With GW (G0W0@PBE), we obtain for zinc-blende SiGe in F-43m a calculated band gap of 1.00 eV. When Si0.5Ge0.5 (alloy, amorphous) is measured, the optical gap is 1.43 eV (film, hydrogenated a-Si,Ge:H, about 50 at.% Ge, magnetron sputtered, Tauc plot).

Calculations on ordered HgS0.8Te0.2 in I-4m2 with r2SCAN0 yield a calculated band gap of 0.60 eV.

With HSE06, we obtain for chalcopyrite AgAlSe2 a calculated band gap of 2.18 eV. Measurements on AgAlSe2 (I-42d) find a band gap of 2.55 eV.

With HSE06@PBE, we obtain for wurtzite SeZn (biaxial ε∥ = +0.75%, (0001) plane) a calculated band gap of 2.39 eV. Measurements on unstrained SeZn (wurtzite, P63mc) find a band gap of 2.83 eV (300 K, direct).

Calculations on GaO6SbSr2 in Fm-3m with HSE06 yield a calculated band gap of 2.81 eV. As measured, GaO6SbSr2 (B-site ordered tetragonal double perovskite, I4/m) has a band gap of 3.83 eV (powder, 300 K, diffuse reflectance).

With PBEsol+D3(BJ), we obtain for Li2AuSn in F-43m a calculated band gap of 0.00 eV.

With r2SCAN, we obtain for B27 SiTi (biaxial ε∥ = +2%, (001) plane) a calculated band gap of 0.00 eV. As measured, unstrained SiTi (Pnma) has a band gap of 0 eV (metallic, no gap).

Calculations on Sn2Ge2SSe3 in Pm (-2% biaxial strain in the (001) plane) with GW (G0W0@PBE) yield a calculated band gap of 0.43 eV.